Simulation summary

(010) NbWMo₂ surface (#35), thickness t = 9.1 Å
functional: PET-MAD-S 1.6 (machine-learned potential)
surface energy per unit area: 2.89 J m⁻²

Ge₃C (#156)
functional: DFT-PBE
electronic DOS in a window of about ±0.4 eV centered on the Fermi energy: 0.205 states/eV per atom

HfTiSi₂ (#31)
functional: DFT-PBEsol
cell volume per atom: 15.6 Å^3/atom

HfTaS₂Te₂ (#10), isolated sheet, layer count 1
functional: PBE+D3(BJ)
cleaving energy: 0.54 J m⁻²

titanium diantimonide (#140), neutral point defect V_Sb, supercell of 24 atoms, under titanium-rich conditions
functional: DFT (LDA)
remark: doubtful: it includes the strain energy of another functional's geometry
formation energy: 2.01 eV

In₄AlGaP₃As₃ (#8)
functional: DFT-r2SCAN
calculated density: 4.808 g/cm³
mean nearest-neighbour distance: 2.481 angstrom
a: 21.52 angstrom
b: 4.141 angstrom
lattice constant c: 7.182 angstrom
conventional unit cell angle β: 109.5 °

YAuPb (F-43m), (110) surface, 14.3 Å film
functional: WC
electronic DOS in a window of about ±0.2 eV centered on the Fermi energy: 0.387 states/eV per atom

Sc₂TiSiO₇ (#8)
functional: rigid-ion Morse (force field)
highest Gamma-point phonon wavenumber of the calculated cell: 1001 cm^-1
enthalpy of mixing ΔH_mix from the C2/m end members Sc₂Si₂O₇ and Sc₂Ti₂O₇: 6.937 meV/atom

(110) RuFe surface (#221), thickness t = 10.5 Å
functional: LDA (VWN)
remark: doubtful: it includes the strain energy of another functional's geometry
surface energy per unit area: 2.96 J m⁻²

In₂TeSe (#156), isolated sheet, 3 monolayers
functional: DFT-r2SCAN
remark: doubtful
CBM depth below vacuum: 4.55 eV

iron (#139), point defect Ni_Fe, 3.12% Ni doping, +3% biaxial strain in the (001) plane
functional: DFT-PBE
a: 2.914 angstrom
lattice constant c: 2.764 angstrom
mean distance between the dopant and its 14 nearest neighbours: 2.649 angstrom
volume change per atom: 0.563 %

SnPtSe4 (P2/m), Zr substituting for Sn, 1 in 4
functional: r²SCAN+rVV10
remark: doubtful: it includes the strain energy of another functional's geometry
ΔE_sub: -2.49 eV

(010) RhCoAs surface (#62), thickness t = 5.7 Å
functional: DFT-PBE
work function φ: 4.79 eV

ilmenite-type LiNbO3 (R-3), neutral O vacancy, 40-atom cell
functional: DFT-PBEsol
mean outward relaxation of the nearest neighbours around the defect: 0.114 angstrom
largest host-atom relaxation distance: 0.268 angstrom

(110) monoclinic indium germanate surface, thickness t = 10.6 Å
functional: PBEsol+D3
calculated minimum direct band gap: 1.629 eV
experimental value: bulk In2Ge2O7 (C2/m): band gap 4.43 eV

(010) In₄AlSb₅ surface (#8), thickness t = 6.9 Å
functional: vdW-DF-C09
VBM depth below vacuum: 4.64 eV

rock-salt PbSe (Fm-3m)
functional: DFT (LDA)
cell volume per atom: 27.0 Å^3/atom
experimental value: volume 28.71 Å³/atom (diffraction)

(010) nickel monosilicide surface (#59), thickness t = 9.8 Å
functional: LDA (VWN)
remark: doubtful: it includes the strain energy of another functional's geometry
surface energy per unit area: 2.04 J m⁻²

(110) ZrGeTe₄ surface (#36), thickness t = 11.5 Å
functional: DFT-PBE
CBM depth below vacuum: 4.20 eV

RbNaH₂O₂ (#6), point defect Cs_Rb, 1 out of 6
functional: DFT-PBE
calculated largest spacing between adjacent energy levels near the Fermi level: 2.524 eV
calculated energy gap between occupied and unoccupied states: 2.524 eV

WMoTe₄ (#187)
functional: DFT (LDA)
Hill-averaged shear modulus GH: 38.67 GPa
modulus of elasticity (Hill average): 90.57 GPa
elastic modulus C11: 147.0 GPa
elastic modulus C12: 30.46 GPa

strontium nitride fluoride, slab model of the (112̄0) surface, ≈8-Å-thick layer, film plane {110} in the underlying cubic frame, outermost F exchanged for Br
functional: DFT-HSE06
VBM depth below vacuum: 3.23 eV

VGaO₃ (#155)
functional: DFT-PBEsol
net magnetization: 0.40 μB/atom

(100) Sc₃In₂N₅ surface (#12), thickness t = 14.0 Å
functional: DFT-PBE
calculated energy band gap: 0.00 eV

Li2MnO2 (P-3m1), (0001) surface, 15.7 Å film
functional: DFT-PBEsol
maximum spin magnetic moment on a single atom: 4.419 μB

(110) cubic zinc sulfide surface, thickness t = 7.6 Å
functional: DFT-PBE
CBM depth below vacuum: 3.52 eV
experimental value: electron affinity 3.8 eV ((110) face, photoemission ionisation energy minus band gap)

LaSiGeTaO₈ (#119)
functional: SevenNet-l3i5 (machine-learned potential)
formation energy per atom: -2.55 eV per atom

GeCrTe₃ (#148)
functional: PET-OMat-S+D3(BJ) (machine-learned potential)
cell volume per atom: 26.4 Å^3/atom
experimental value: volume 27.36 Å³/atom (270 K, diffraction)

InAlO3 (R3c), (11-20) surface, 10.4 Å film
functional: HSE06@PBE
VBM depth below vacuum: 7.88 eV

BaCdPF (P4/nmm), (100) surface, 6.6 Å film
functional: DFT-r2SCAN
mean nearest-neighbour distance: 2.555 angstrom
film thickness t from the outermost nuclear positions: 4.569 angstrom
smallest interatomic separation: 2.482 angstrom

HfZrN₂S (#8)
functional: DFT-PBEsol
cell volume per atom: 13.8 Å^3/atom

EuCuAs (#194), neutral point defect Cu_As, 24-atom supercell, referenced to the pure elements
functional: MACE-MPA-0 (machine-learned potential)
formation energy: 2.68 eV